{"compound": "TiSi2C3", "space_group": "I-4m2", "system": "-1% biaxial strain in the (001) plane", "method": "DFT (PBE)", "remark": "doubtful", "static dielectric constant κ": 16.3}
{"compound": "CuCo2CrO4", "space_group": "C2/m", "system": "+0.5% biaxial strain in the (001) plane", "method": "DFT (PBEsol)", "longest Cr bond length in the first coordination shell [angstrom]": 1.886, "perpendicular strain ε⊥ along the (001) normal [%]": -0.491}
{"compound": "L12 Ni3Si", "method": "DFT (PBEsol)", "remark": "doubtful", "density of states within about 0.2 eV of the Fermi energy [states/eV per atom]": 0.456}
{"compound": "D022 TaAl3", "method": "PW91", "cell volume per atom [Å³/atom]": 16.0, "lab value": "volume 15.75 Å³/atom (293 K, diffraction)"}
{"compound": "InVS2Se2", "space_group": "P3m1", "method": "PBE+D3(BJ)", "E_f [eV atom⁻¹]": -0.42}
{"compound": "InGa2N2Sb", "space_group": "Imm2", "system": "-1% biaxial strain in the (001) plane", "method": "DFT (PBEsol)", "cell parameter a [angstrom]": 3.154, "length of lattice vector b [angstrom]": 12.05, "length of lattice vector c [angstrom]": 5.303, "density ρ [g/cm3]": 6.658, "mean NN distance [angstrom]": 2.147, "shortest Ga–neighbor distance in the first coordination shell [angstrom]": 1.912}
{"compound": "Y2CoSn8", "space_group": "P4/mmm", "method": "r2SCAN+rVV10", "remark": "without LO-TO splitting", "ω_max(Γ) [cm-1]": 169}
{"compound": "Cd4SeTe3", "space_group": "P3m1", "system": "-1% (0001) biaxial strain", "method": "DFT (PBEsol)", "remark": "doubtful: the gap is so narrow that the bands may be inverted", "harmonic mean of the directional hole effective masses [m_0]": 0.125}
{"compound": "SnSi3O8", "space_group": "C2/m", "system": "Cm-ordered", "method": "r2SCAN+D3(BJ)", "remark": "doubtful: it includes the strain energy of another functional's geometry", "E_f [eV atom⁻¹]": -2.63}
{"compound": "MnTe", "space_group": "Fm-3m", "method": "PET-OMat-S (machine-learned potential)", "remark": "not the ground state", "cell volume per atom [Å³/atom]": 23.9, "lab value": "MnTe (P63/mmc): volume 25.20 Å³/atom (diffraction)"}
{"compound": "BaAu2", "space_group": "P6/mmm", "method": "PBE+D3", "⟨vF⟩ [10⁵ m/s]": 7.070}
{"compound": "Cs2AuTlI6", "space_group": "P4/mmm", "method": "DFT (PBE)", "density of states within about 0.2 eV of the Fermi energy [states/eV per atom]": 0.333}
{"compound": "SnSi4Ge5", "space_group": "I-4", "system": "+0.8% uniaxial strain along [001]", "method": "HSE06@PBE", "calculated direct gap Eg,dir [eV]": 1.711}
{"compound": "ZrTiN2", "space_group": "P4/mmm", "system": "external pressure of 6 GPa", "method": "DFT (r2SCAN)", "cell volume per atom [Å³/atom]": 10.7}
{"compound": "WNbCSi", "space_group": "R3m", "system": "+2.4% biaxial strain in the (0001) plane", "method": "DFT (r2SCAN)", "density of states within about 0.2 eV of the Fermi energy [states/eV per atom]": 0.674, "⟨vF⟩ [10⁵ m/s]": 4.048, "strain-induced change in total energy [meV per atom]": 8.290, "average in-plane stress (tensile positive) [GPa]": 4.641}
{"compound": "InGaAl2P4", "space_group": "P3m1", "method": "DFT-LDA", "minimum optical phonon frequency ω_min at the Γ point (imaginary modes negative) [cm-1]": 53.34}
{"compound": "In2Al2S5O", "space_group": "C2", "system": "-2% uniaxial strain along [100]", "method": "DFT (PBE)", "CBM effective mass [m_0]": 0.15}
{"compound": "Fe2Au3Ni3", "space_group": "P-4m2", "method": "MACE-MPA-0 (machine-learned potential)", "E_f [eV atom⁻¹]": 0.11}
{"compound": "AlBNAs", "space_group": "P-6m2", "method": "PBE+D3(BJ)", "bulk elastic modulus [GPa]": 79}
{"compound": "NiCO3", "space_group": "R-3c", "system": "+0.5% biaxial strain in the (0001) plane", "method": "DFT (r2SCAN)", "cell parameter a [angstrom]": 4.620, "length of lattice vector c [angstrom]": 14.55, "density ρ [g/cm3]": 4.398, "mean NN distance [angstrom]": 1.447, "shortest C–neighbor distance in the first coordination shell [angstrom]": 1.291, "longest C bond length in the first coordination shell [angstrom]": 1.291, "lab value": "unstrained NiCO3 (R-3c): density 4.39 g/cm³ (298 K); unstrained NiCO3 (calcite type, R-3c): a = 4.608, c = 14.805 Å"}
{"compound": "WMo3S4Se4", "space_group": "P3m1", "system": "+2% (0001) biaxial strain", "method": "PBE+D3(BJ)", "cell volume per atom [Å³/atom]": 19.1}
{"compound": "Cd2Sn3O8", "space_group": "C2/m", "method": "DFT (PBEsol)", "⟨d⟩ from the Cd site to its 5 NNs [angstrom]": 2.294}
{"compound": "K2Mn3Si5O14", "space_group": "P-1", "method": "DFT (r2SCAN)", "magnetic moment [μ_B/atom]": 0.21}
{"compound": "Zn2PCl", "space_group": "P-4m2", "method": "DFT (PBE)", "E_f [eV atom⁻¹]": -0.18}